Computed values

ordered AlAs0.5Sb0.5 (11-20) surface (space group P3m1, trigonal), slab thickness = 8.4 Å
functional: DFT (PBEsol)
electron affinity: 3.90 eV

Sb4SSe2Te3, Bi incorporated on the Se sublattice (6-fold site) in a sheet, sublattice concentration 1/4
functional: r2SCAN meta-GGA
remark: doubtful
work function: 5.27 eV

Bi2Tl (space group P6/mmm, hexagonal)
functional: DFT (PBE)
lattice constant a: 5.750 Å
lattice constant c: 3.404 Å
lab value: a = 5.68, c = 3.37 Å (hexagonal AlB2-type, powder XRD)

delafossite CuInO2 (space group R-3m), Ti substituting for In, 1 in 7
functional: PET-OMat-S (machine-learned potential)
substitution energy: -3.04 eV

CdZn (space group P-6m2)
functional: PET-OMat-S (machine-learned potential)
remark: doubtful: it relaxed to a cell whose proportions differ from the given one's by over 8%
volume: 19.2 Å³/atom

Nb3Ta3CN5 (space group P4mm, tetragonal)
functional: DFT (PBEsol)
lattice constant a: 3.076 Å
lattice constant c: 13.44 Å

Y3Sb2As (space group Immm, orthorhombic)
functional: r2SCAN meta-GGA
remark: doubtful: it includes the strain energy of another functional's geometry
energy of mixing from YSb and YAs in the Fm-3m structure: 28.13 meV/atom

VPbO3 (space group P4mm, tetragonal)
functional: DFT (PBEsol)
lattice constant a: 3.772 Å
lattice constant c: 4.664 Å
lab value: a = 3.8, c = 4.67 Å (layered tetragonal perovskite, powder, diffraction)

Al4As2S3 (space group P-6m2, hexagonal)
functional: DFT (PBE)
density: 3.244 g/cm³
mean distance to the nearest neighbour: 2.453 Å
lattice constant a: 7.681 Å
lattice constant c: 3.546 Å
mean distance from As to its 3 nearest neighbours: 2.560 Å

ordered Mg0.25Cd0.75I2, ultrathin sheet
functional: DFT (PBE)
ionization energy: 6.41 eV

Pt2RhIrO8 (space group Immm, orthorhombic)
functional: DFT (PBE)
volume: 11.0 Å³/atom

niobium dioxide (NbO2) (space group P63/mmc, hexagonal), ultrathin sheet, 1-layer
functional: PBE+D3(BJ)
work function: 7.04 eV